Calculated properties

| Formula | Symmetry | System | observed | Method | Remark | Result |
|---|---|---|---|---|---|---|
| SrSi2 (strontium disilicide) | No. 62 | - | SrSi2 (P4132): band gap = 0.04 eV (infrared optical conductivity) | r2SCAN+rVV10 | - | theoretical Eg 0.75 eV |
| Mg18Zn8FeO27 | C2/m | (11-1) surface | - | DFT-r2SCAN | - | IP 2.51 eV |
| rhombohedral C60 polymer (carbon) | - | - | C (cubic, Fd-3m): bulk modulus = 442 GPa (298 K) | r2SCAN+rVV10 | - | incompressibility 56 GPa |
| Ca3Al2O6 (tricalcium aluminate) | No. 161 | neutral O vacancy (V(O)) | - | DFT-r2SCAN | - | vacancy-induced Δμ_tot 0.00 μB |
| Rb2NiF4 | No. 139 | - | - | DFT-r2SCAN | - | crystal density 4.43 g/cm³; formation energy with respect to competing phases -13 meV per atom; cohesive energy (E_coh) 4.08 eV per atom |
| ScS | P63/mmc | - | ScS (Fm-3m): volume = 17.23 Å³/atom (diffraction) | DFT-PBEsol | - | V/N 17.1 Å³/atom |
| W3Mo | No. 225 | - | - | DFT-r2SCAN | - | average vacancy-set energy 3.41 eV |
| MgV4O8 | No. 2 | - | - | r2SCAN+U | - | ΔHf -2.51 eV per atom |
| (10-1) Hf5TaC6 surface | No. 12 | - | - | DFT-r2SCAN | - | work function 3.72 eV |
| La7LuNb24O72 | No. 1 | non-spin-polarized | - | DFT-r2SCAN | - | ΔHf -3.11 eV per atom |
| SrIn2O4 (strontium indate) | No. 62 | ion: Cu, by: interstitial, directions: 1 | - | a search for hops corrected in HSE06 (with a learned potential, which alone relaxed some or all structures) | - | HSE06 diffusion barrier for interstitial copper along the most favourable path 0.52 eV |
| Tl3SbO4 | No. 173 | - | - | r2SCAN+rVV10 | - | ΔHf -1.06 eV per atom |
| La2AlTe | Cmcm | - | - | DFT-r2SCAN | the magnetic order is undecided | largest local moment 0.06 μB; magnetisation μ0M 0.02 T; magnitude of the spin polarisation of the Fermi-level density of states 10 % |
| TiV2 | No. 139 | - | - | DFT-r2SCAN | - | shear elastic modulus 53 GPa; Young's modulus E 138 GPa |
| half-Heusler YPdBi | F-43m | (210) surface | - | DFT-r2SCAN | - | surface energy γ 1.15 J m⁻² |
| Ca3Zn2Ga | No. 15 | - | - | DFT-r2SCAN | - | crystal density 3.42 g/cm³; formation energy with respect to competing phases 14 meV per atom; cohesive energy (E_coh) 2.35 eV per atom; electronic density of states at the Fermi level N(EF) 0.54 per eV per atom |